Simulation summary

RbOsF6 [R-3] | HSE | calculated band gap: 3.7 eV
Ca5S4Se [I4/mmm] | r²SCAN (remark: doubtful) | mean electron mass: 0.42 electron masses
RbO3Cl [R3m] | r²SCAN | volume: 17 Å³ per atom [measured: volume 17.51 Å³/atom (diffraction)]
AgAlY [P-62m], lattice fixed to that of YCuAl | OFR2 | density of states within about 0.2 eV of the Fermi level: 0.435 states/eV per atom
HfTaIn4 [P4/mmm], -1% biaxial strain in the (001) plane | MS2 | density of states within about 0.2 eV of the Fermi level: 0.434 states/eV per atom
Sr2BaCd [P4mm] | r2SCAN+SOC | density of states within about 0.2 eV of the Fermi level: 1.014 states/eV per atom | mean Fermi velocity: 3.031 10⁵ m/s
NbMo2Si6 [C222], +1% biaxial strain in the (001) plane | SevenNet-0 (machine-learned potential) | lowest optical phonon at the zone centre (negative if imaginary): 90.26 cm⁻¹
NiRuY$_2$ [P4/mmm] | MACE-MPA-0 (machine-learned potential) | bulk modulus: 91 GPa
Al$_2$GaN$_4$Y [Cm] | GGA-PBEsol | long-wavelength refractive index (mean over directions): 2.425
AuTiZn$_2$ [Fm-3m] | r²SCAN | volume: 15 Å³ per atom
BaCu$_2$GeS$_3$Se [P1] | r²SCAN | longest distance from S to its first shell of neighbours: 2.532 Å
F$_6$MoSr [P312], +0.8% (11-20) biaxial strain | HSE (remark: without LO-TO splitting) | top optical phonon: 620 cm⁻¹
Al$_3$C$_2$GaO$_2$ [Fmm2], ε_[010] = +0.8%, uniaxial | SCAN+rVV10 | energy relative to the unstrained cell: 0.521 meV/atom | uniaxial stress, positive in tension: 1.814 GPa
AsCa$_2$Cu$_2$N [P-6m2] | r²SCAN (remark: without LO-TO splitting) | top optical phonon: 304 cm⁻¹
Al$_2$InSrZn [Imm2] | HSE | lowest optical phonon at the zone centre (negative if imaginary): 86.70 cm⁻¹
α-AlF3 [R-3c] | GGA-PBEsol | bulk modulus: 40 GPa [measured: bulk modulus 53.06 GPa (powder, 295 K, diamond-anvil X-ray diffraction)]
AlLaO$_8$Ta$_2$ [Imm2] | DFT-LDA | calculated band gap: 3.0 eV
Cd$_2$Cl$_7$K$_3$ [I4/mmm] | r²SCAN | mean electronic relative permittivity: 2.750 | long-wavelength refractive index (mean over directions): 1.658 | birefringence (extraordinary less ordinary index): -0.017
LiLu$_2$O$_6$Ru [P2$_1$/c], lattice fixed to that of LiLa$_2$RuO$_6$ | HSE | calculated band gap: 2.4 eV
Bi$_4$SeTe$_5$ [R-3m], ε_[1-100] = +0.8%, uniaxial | r2SCAN+rVV10 (remark: without LO-TO splitting) | top optical phonon: 152 cm⁻¹
Mg$_5$S$_3$SeTe [Imm2], applied [100]–[010] shear of +4.5% | r²SCAN | static permittivity: 7
Cu$_4$PdSn [F-43m] | TPSS | density of states within about 0.2 eV of the Fermi level: 0.485 states/eV per atom
BaFeP$_2$Rh [I-4m2] | optPBE-vdW | density of states within about 0.4 eV of the Fermi level: 0.539 states/eV per atom
rock-salt AgCl [Fm-3m], -0.8% uniaxial strain along [111] | HSE (remark: doubtful: the pseudopotential, basis or grid may have caused an error) | calculated smallest direct gap: 4.088 eV [measured: unstrained AgCl (Fm-3m): smallest direct gap 5.15 eV (single crystal, direct transition at zone centre)]